Computed values

Calculations on NiV (No. 10) with HSE06 hybrid DFT yield a computed bandgap of 0.00 eV. With HISS, we obtain for NbPtZn (P-6m2) a computed bandgap of 0.00 eV. With DD-r²SCANH+SOC, we obtain for In2Al3As4Sb (R3m) a computed bandgap of 1.06 eV. Calculations on Ga2ZnGeN4 (No. 25) with PBE0 yield a computed bandgap of 2.45 eV. Measurements on Ga2ZnGeN4 (alloy, P63mc) find a band gap of 3.02 eV. Calculations on AgLiS (No. 31) with M06 yield a computed bandgap of 2.84 eV. Calculations on V2B3 (No. 63) (-1% biaxial strain in the (001) plane) with HSE06 hybrid DFT yield a computed bandgap of 0.00 eV. With DFT-LDA, we obtain for InSrF6 (No. 225) (on the lattice of CaInF6) a computed bandgap of 0.00 eV. With GGA-PBEsol, we obtain for Al2GaP3 (No. 71) (on the lattice of GaAl2As3) a computed bandgap of 0.00 eV. Calculations on CuNa4KO2Se (No. 123) (+1.5% uniaxial strain along [001]) with r2SCAN meta-GGA yield a computed bandgap of 1.87 eV. Calculations on Ti6O (No. 162) (-2% uniaxial strain along [11-20]) with HSE06 hybrid DFT yield a computed bandgap of 0.00 eV. With r²SCAN+SOC, we obtain for Ba4SSe3 (No. 47) a computed bandgap of 2.29 eV. Calculations on AgZnInSeS2 (P1) with r²SCANh yield a computed bandgap of 1.29 eV. With DD-RSH-CAM, we obtain for Ag2CaGeS4 (No. 23) (+1.5% uniaxial strain along [100], other dimensions held) a computed bandgap of 1.79 eV. Calculations on NaCl (No. 194) with GGA-PBEsol yield a computed bandgap of 4.73 eV. In experiments on NaCl (cubic, Fm-3m), the band gap is 8.8 eV. Calculations on Mo3IrPt2 (P4/mmm) with SCAN yield a computed bandgap of 0.00 eV. Calculations on Ga4Se3STe2 (No. 8) with DSH yield a computed bandgap of 3.02 eV. With CAM-B3LYP, we obtain for Cd4BeS5 (I-4m2) a computed bandgap of 5.03 eV. With HSE06 hybrid DFT, we obtain for Ga4AsBi3 (R3m) a computed bandgap of 0.00 eV. Calculations on OsLaSi3 (No. 107) with HSEsol+SOC yield a computed bandgap of 0.00 eV. Calculations on Ti6Al2O (P-3m1) with HSE06 hybrid DFT yield a computed bandgap of 0.00 eV. Calculations on TiSiS4 (No. 141) with r²SCAN0 yield a computed bandgap of 2.55 eV. Calculations on Cu2AuIn2 (P3m1) (on the lattice of Ni2AuIn2) with WC yield a computed bandgap of 0.00 eV. Calculations on CaGeIn4O8 (No. 160) with HSE06 hybrid DFT yield a computed bandgap of 1.92 eV. With DD-RSH-CAM, we obtain for PdK2F3Br (No. 38) a computed bandgap of 5.21 eV. Calculations on wurtzite ZnTe (P63mc) (+2.25% shear strain between [1-100] and [11-20]) with M08-SO yield a computed bandgap of 3.66 eV. In experiments on ZnTe (P63mc), the band gap is 2.3 eV (nanostructure, micro-photoluminescence of single nanowires at room temperature). Calculations on Ga5N2P2As (No. 160) with r²SCAN+SOC yield a computed bandgap of 0.00 eV. Calculations on CaS2 (Immm) with OFR2 yield a computed bandgap of 0.18 eV. With r2SCAN meta-GGA, we obtain for ScYSi2 (No. 38) a computed bandgap of 0.00 eV. Calculations on AlPdSb (No. 216) (on the lattice of NiAlSb) with HSE06 hybrid DFT yield a computed bandgap of 0.00 eV. Calculations on IrPS (No. 198) (+1.2% uniaxial strain along [001]) with evGW0@r²SCAN yield a computed bandgap of 2.26 eV. Calculations on Sn6SiC (No. 156) with HSE06 hybrid DFT yield a computed bandgap of 0.00 eV. With GGA-PBEsol, we obtain for CoHfGe2 (No. 129) (+3% biaxial strain in the (110) plane) a computed bandgap of 0.00 eV.